r²SCAN predicts that an orthorhombic SnCdKRb(010) slab [Pmmn, no. 59] has a valence band maximum below the vacuum level of 1.97 eV. r2SCAN+rVV10 predicts that trigonal ordered Hg0.75Zn0.25S [P3_121, no. 152] has a density of 7.62 g/cm^3, an energy above the lowest-energy combination of other phases of 76 meV/atom and an energy of cohesion of 2.38 eV per atom. HSE predicts that cubic MnPb3Te4 [Pm-3m, no. 221] has a computed E_g of 0.41 eV. r²SCAN gives a trigonal Ta13TiC7(12-32) slab [P3, no. 143] a surface formation energy of 3.11 J/m². r²SCAN gives tetragonal Ga3Ti [I4/mmm, no. 139] a signed spin polarisation of the current (majority +, minority −) of 0.00 %, a smallest principal plasma frequency of 3.07 eV, an intraband plasma frequency maximised over crystal directions of 4.72 eV, a ρ_0λ of 19.3 10⁻¹⁶ Ω m², a resistivity–mean free path product along the most favorable axis of 15.8 10⁻¹⁶ Ω m² and a product of bulk resistivity and mean free path along the least favourable axis of 34.0 10⁻¹⁶ Ω m². r2SCAN+rVV10 gives tetragonal Bi2La [I4/mmm, no. 139] a formation enthalpy of -0.70 eV per atom. r2SCAN+rVV10 predicts that C15 Laves phase V2Ta has a cell volume per atom of 14.8 Å3/atom. Experimentally, it has a volume of 15.29 Å³/atom (diffraction). r2SCAN, for the best-conducting or the mean polarisation predicts that rhombohedral PbAgO2 [R-3m, no. 166] has a threshold energy for interband transitions to give ε″ = 1 (most conductive or averaged polarisation) of 1.56 eV and an energy ħω_pl of the lowest plasma resonance (highest-conductivity or mean polarisation) of 1.01 eV. r2SCAN+U gives monoclinic copper monoxide (temperature: 100) a relative weight of four-phonon processes in the scattering of heat-conducting phonons at 100 K (r2SCAN+U Boltzmann transport) of 1.7 % and a r2SCAN+U BTE phonon MFP at 50% thermal conductivity accumulation at 100 K of 506.3 nm. GGA-PBEsol gives orthorhombic AlRe6Ti3 [Amm2, no. 38] a modulus of rigidity (G) of 125 GPa and a Young's modulus E of 323 GPa. r²SCAN gives orthorhombic ScBi3O7 [C222_1, no. 20] a magnetization M of 0.00 μB/atom. r²SCAN gives the (100) surface of LiMgGa [Pnma] a surface formation energy of 0.64 J/m². HSE gives DySi3O [P-3m1] (temperature: 300) a lattice thermal conductivity along the most conductive direction at room temperature from the Boltzmann transport equation with HSE06 of 23.52 W/(m·K), an average isotopically pure lattice thermal conductivity at room temperature (BTE, HSE06) of 17.87 W/(m·K), a 4ph share of the total scattering rate of heat-carrying phonons at room temperature (HSE06 phonon BTE) of 4.7 %, a phonon mean free path at which the normalized cumulative κ_L reaches 0.5 (BTE with HSE06, T = 300 K) of 42.4 nm, a phonon thermal conductivity along a at room temperature from the BTE with HSE06 force constants of 23.52 W/(m·K) and a lattice thermal conductivity κ_b at room temperature from HSE06 BTE calculations of 23.52 W/(m·K). Boltzmann equation in the hybrid HSE06 predicts that Be2SiO4 [R-3] (temperature: 300) has a direction-averaged lattice thermal conductivity κ_lat at room temperature from the HSE06 phonon BTE of 61.64 W/(m·K), a lattice thermal conductivity along the least conductive direction at room temperature (BTE, HSE06) of 51.81 W/(m·K), a HSE06 Boltzmann-transport lattice thermal conductivity anisotropy (highest/lowest direction) at room temperature of 1.57, an average fractional linewidth Γ/ω at room temperature from the HSE06 phonon BTE of 0.31 % and a relative weight of the Wigner coherence term in κ_lat at room temperature (BTE with the HSE06 hybrid functional) of 1.36 %. r²SCAN predicts that an orthorhombic Co3Mn(130) slab [Cmmm, no. 65] has a surface formation energy of 2.55 J/m². r2SCAN, Reuss's bound at 300 K predicts that cubic CdCo2Ti3 [Fd-3m, no. 227] has a Reuss bulk modulus K_R at room temperature (r2SCAN) of 131.6 GPa. r²SCAN gives A15 IrMo3 a formation enthalpy of -0.10 eV per atom. r²SCAN predicts that V2CAs [P63/mmc] has a density of 6.66 g/cm^3, an energy above the lowest-energy combination of other phases of 12 meV/atom, an energy of cohesion of 5.58 eV per atom and a total density of states (TDOS) at E_F of 0.59 per eV per atom. In the lab, V2CAs (P63/mmc) shows a density of 6.63 g/cm³ (theoretical density from lattice parameters). r²SCAN gives tetragonal Zn2Cu3Pd [P4/mmm, no. 123] a cell volume per atom of 12.6 Å3/atom. r2SCAN+rVV10 gives rhombohedral InSmN2 [R-3m, no. 166] a density of 8.55 g/cm^3 and an energy above the lowest-energy combination of other phases of 81 meV/atom. r²SCAN predicts that LiZr3C2ON [P4/mmm] has a modulus of rigidity (G) of 145 GPa and a Young's modulus E of 353 GPa. r2SCAN+U+rVV10 predicts that V2B2N2(BF4)F3 [P312] has a formation enthalpy of -2.52 eV per atom. r²SCAN gives cubic Ga12NiHo4 [Im-3m, no. 229] a λ_ep⟨(ħω)²⟩ with the r²SCAN functional of 65 meV² and a r2SCAN logarithmically averaged phonon energy ħω_log of 13.6 meV. r2SCAN+U+rVV10 predicts that PbMnSBr2 [Cmcm] has a density of 5.82 g/cm^3 and an energy above the lowest-energy combination of other phases of 13 meV/atom.